DFT results

InGaAs2 (Amm2), neutral Ga-on-In antisite (site 3 of 3), 32-atom cell | r2SCAN | average outward displacement of the defect's nearest neighbors -0.135 Å | maximum host-atom displacement Δr$_{max}$ 0.146 Å
2H-WTe2 (P63/mmc), sheet, 2 layers | PBE0@PBE | theoretical E$_{gap}$ 2.1 eV; vs experimental value: WTe2 (1T' monolayer, Pmn21): band gap = 0.06 eV (monolayer, film, ARPES)
Hf$_{2}$W$_{2}$C$_{3}$ (R$\bar{3}$m, no. 166), neutral hafnium vacancy (VHf), 28-atom supercell, elemental reference states | PBE | formation energy E$_{f}$ 3.0 eV
Mo2S3Se (P3m1), Cl substituting for S (site 1 of 3), 1 in 12 | PBE+D3(BJ) | lattice parameter along the a axis 3.182 Å | cell length c 12.24 Å | mean distance between the dopant and its 3 nearest neighbours 2.517 Å | ΔV/V (per-atom volumes) 0.327 %
GeSi3 (C2/m), (001) surface, 6.7 Å film, hydrogen-capped | vdW-DF-cx | IP 5.2 eV
V$_{2}$CB (P4/mmm, no. 123), (110) surface, 8.4-Å-thick slab | LDA | work function 4.9 eV
Sc2InGaN4 (Pmm2) | GW (G₀W₀@PBE) | theoretical E$_{gap}$ 2.7 eV
1T-ferrous chloride, freestanding sheet, 1L nanosheet | LDA | work function 5.7 eV
La2TeSO2 (Aem2) | PBE | ΔH$_{f}$ -2.5 eV per atom
Na$_{8}$Li$_{4}$Mn$_{2}$BrCl$_{15}$ (P$\bar{4}$m2, no. 115) | r2SCAN | maximum spin magnetic moment on a single atom 4.463 Bohr magnetons
ordered Ga$_{0.2}$Al$_{0.8}$P (R3m, no. 160), (11$\bar{2}$0) surface, 3.9-Å-thick slab | PBE | EA 3.8 eV
Sn$_{2}$PtS$_{4}$Se$_{2}$ (P$\bar{3}$m1, no. 164), neutral platinum-on-tin antisite defect (PtSn), simulation box of 36 atoms | rev-vdW-DF2 | average outward displacement of the defect's nearest neighbors -0.171 Å | maximum host-atom displacement Δr$_{max}$ 0.174 Å
F₄KLu (R3̄m), neutral antisite K on the Lu sublattice (KLu), periodic cell with 24 atoms | PBEsol | average outward displacement of the defect's nearest neighbors 0.281 Å | maximum host-atom displacement Δr$_{max}$ 0.332 Å
ordered GeS$_{0.5}$Te$_{0.5}$ (Cm, no. 8), (010) surface, 4.0-Å-thick slab | WC | EA 3.9 eV
D023 ZrAl3 (I4/mmm), Hf substituting for Zr, 10% Hf | PBE | density of states N(E) averaged over approximately E$_{F}$ ± 0.4 eV 0.280 states/eV per atom
HfZrTi$_{2}$O$_{8}$ (Pm, no. 6) | PBE | mass per unit volume 5.798 g/cm3 | mean nearest-neighbour (NN) spacing 2.002 Å | lattice parameter along the a axis 4.747 Å | lattice constant b 3.129 Å | cell length c 9.514 Å | β (conventional cell) 90.06 deg
Sn$_{2}$AsI (R$\bar{3}$m, no. 166), (11$\bar{2}$0) surface, 4.2-Å-thick slab | PBE | EA 3.6 eV
Si2CGe (Pmn21), (100) surface, 10.0 Å film | PBE | surface energy γ 0.4 J/m^2
ordered PdGe$_{0.5}$Si$_{0.5}$ (Pmn2$_{1}$, no. 31), (100) surface, 3.5-Å-thick slab | PBEsol | work function 4.9 eV
magnesium metagermanate (MgGeO$_{3}$) (C2/m, no. 12), indium-for-germanium substitution (InGe), x_In = 16.7% | r2SCAN | theoretical maximum bandgap in the neighbourhood of the Fermi energy 3.024 eV | theoretical occupied-unoccupied gap 0.000 eV; vs experimental value: undoped MgGeO3 (Pbca): optical gap = 5.68 eV (polycrystal, 295 K, diffuse reflectance)
ordered Hg$_{0.5}$Zn$_{0.5}$S (P6$_{3}$mc, no. 186), (10$\bar{1}$0) surface, 3.4-Å-thick slab | HSE06 | theoretical E$_{gap}$ 2.4 eV
Mg$_{2}$SnSiN$_{4}$ (I$\bar{4}$, no. 82) | PBEsol | lattice parameter along the a axis 4.711 Å | cell length c 8.796 Å
WN (P63mc) | AM05 | theoretical E$_{gap}$ 0.0 eV
nickel (Ni) (Fm$\bar{3}$m, no. 225), (111) surface, 16.0-Å-thick slab | PBEsol (remark: doubtful) | magnetic moment per atom 0.6 μB per atom
Pt2Si3 (P63/mmc) | r2SCAN | atomic volume 16 Å3/atom
BaPbSSe (R3m, no. 160), neutral interstitial lead (Pb$_{i}$), simulation box of 28 atoms | HSE06@PBE (remark: doubtful) | theoretical maximum bandgap in the neighbourhood of the Fermi energy 0.990 eV
sodium carbide (NaC) (I4$_{1}$/acd, no. 142), (110) surface, 11.9-Å-thick slab | HSE06@PBE | theoretical minimum direct energy gap 4.418 eV
Fe$_{5}$PtNi$_{4}$ (P2/m, no. 10) | PBE | ΔH$_{f}$ -0.1 eV per atom
ZrTiW2N2 (Amm2), (010) surface, 14.1 Å film | PBE (remark: doubtful: the cells may differ in a second way, such as a distortion that only some of them made, so their differences needn't come from the stated change) | work function 4.2 eV
ordered MgSe$_{0.4}$Te$_{0.6}$ (C2/m, no. 12), mercury-for-magnesium substitution (HgMg) (site 3 of 3), on 1 of 15 sublattice sites | r2SCAN | theoretical maximum bandgap in the neighbourhood of the Fermi energy 0.373 eV | theoretical occupied-unoccupied gap 0.373 eV
α-Si3N4 (P31c), C substituting for N (site 4 of 4), 1 in 16 | HSE06@PBE | theoretical maximum bandgap in the neighbourhood of the Fermi energy 3.204 eV | theoretical occupied-unoccupied gap 2.528 eV | M$_{tot}$ per cell 1 Bohr magnetons | maximum spin magnetic moment on a single atom 0.229 Bohr magnetons; vs experimental value: undoped Si3N4 (P31c): optical gap = 5.6 eV (powder, diffuse reflectance edge)
WC-type tantalum nitride, (11$\bar{2}$0) surface, 8.8-Å-thick slab | WC | density of states N(E) averaged over approximately E$_{F}$ ± 0.2 eV 0.499 states/eV per atom